First-principles data

1. NbCrO4(110) surface [Pbcn]: r2SCAN surface energy per unit area 1.41 J/m²
2. TiSc2O5 [Cmcm]: HSE06 atomic volume 12.4 A^3/atom
3. ZnCu2Ni(221) surface [P4/mmm], spin-restricted: r2SCAN WF 4.59 eV
4. Ga5CoSm [P4/mmm]: r2SCAN atomic volume 17.4 A^3/atom
5. brannerite-type V2ZnO6 [C2/m]: r2SCAN bulk modulus 60 GPa; vs experimental value: bulk modulus 129 GPa (monoclinic ambient phase, 300 K, high-pressure synchrotron powder XRD)
6. AlNbN2 [P63/mmc], neutral Al vacancy, Al-rich: r2SCAN formation energy E_f 2.83 eV
7. Zr3GeO8 [I-42m]: r2SCAN area-weighted mean surface energy from the Wulff construction 1.54 J/m², percentage of total facet area from the dominant form in the equilibrium morphology 30 %, Wulff shape flatness 1.12, elongation of the equilibrium morphology 1, Wadell sphericity of the Wulff polyhedron 0.95, nanoparticle formation energy (size 5 nm) -3.137 eV per atom
8. MnSi2O6 [C2/c]: HSE06 calculated smallest valence-to-conduction band separation at the same k-point 3.50 eV
9. Nd2RbPTe2 [P-3m1]: r2SCAN+rVV10 (remark: 4f moments left out) magnetic moment per atom 0.00 μ_B/atom
10. Rb2Cr2O7 [C2/c]: HSE06 calculated smallest valence-to-conduction band separation at the same k-point 4.32 eV
11. Sn5MgSi4Se12 [P312], hydrogen in an interstitial position (H_i): the study of a defect (r2SCAN+rVV10, against HSE06's band edges) defect formation energy at mid-gap under the most favorable growth conditions 0.96 eV
12. FeSb3 [Im-3]: r2SCAN magnetic moment per atom 0.00 μ_B/atom
13. LiCuCdSiSe2S2 [Pc]: HSE06 calculated smallest valence-to-conduction band separation at the same k-point 2.39 eV, bandgap calculated with spin–orbit coupling (SOC) 2.37 eV
14. VO2Cl [Ima2]: r2SCAN+rVV10 calculated density 3.16 g/cm3, cohesion energy 5.02 eV per atom; vs experimental value: VO2Cl (phase not stated): density 2.29 g/cm³ (293 K, pycnometry)
15. Al2BeMgSi2N6 [P1]: r2SCAN magnetic moment per atom 0.00 μ_B/atom
16. NbInO3 [P21/c]: r2SCAN+rVV10 magnetic moment per atom 0.00 μ_B/atom
17. WNb2Bi2KCsO12 [C2]: r2SCAN atomic volume 17.8 A^3/atom
18. CdCN2 [R-3m]: HSEsol calculated smallest valence-to-conduction band separation at the same k-point 3.67 eV, bandgap calculated with spin–orbit coupling (SOC) 3.59 eV, calculated density 4.91 g/cm3, E_compound − E_competing phases 62 meV/atom
19. Mg2YNaS4 [P2/c]: r2SCAN calculated density 3.01 g/cm3, E_compound − E_competing phases 36 meV/atom, cohesion energy 4.43 eV per atom
20. PtIr6Mg4As6 [Im-3m], helium in an interstitial position (He_i): r2SCAN change in total magnetization of the cell upon insertion of one He atom 0.00 μ_B
21. Cu2ZnSiSe4 [Pna21]: HSE06 magnetic moment per atom 0.00 μ_B/atom
22. La3Ga3Mo2O12 [Ia-3d]: HSE06 magnetic moment per atom 0.00 μ_B/atom
23. HfSe3 [P21/m]: rev-vdW-DF2 formation energy -1.03 eV per atom
24. Al2GeO5 [Cc], (31-1) surface: r2SCAN (remark: may be polar) surface energy per unit area 1.66 J/m²